* chalcopyrite CuAlS2: HSE calculated minimum direct band gap 3.122 eV; vs measured: band gap = 3.5 eV (optical absorption and thermoreflectance)